{"compound": "tetragonal Ga2SiSe", "space_group": "I-42d, no. 122", "method": "DFT (PBEsol)", "theoretical lowest direct bandgap [eV]": 0.918}
{"compound": "trigonal Hf2PtS5Se", "space_group": "P3m1, no. 156", "method": "PBEsol+SOC", "theoretical lowest direct bandgap [eV]": 1.116}
{"compound": "orthorhombic ordered In0.2Al0.8Sb", "space_group": "Imm2, no. 44", "method": "rev-vdW-DF2", "theoretical lowest direct bandgap [eV]": 0.935}
{"compound": "trigonal ordered Mg0.25Zn0.75O", "space_group": "P3m1, no. 156", "system": "+2.25% uniaxial strain along [0001]", "method": "r2SCAN meta-GGA", "theoretical lowest direct bandgap [eV]": 1.618, "experimental value": "Mg0.25Zn0.75O (alloy, P63mc): band gap = 3.83 eV (film, optical absorption)"}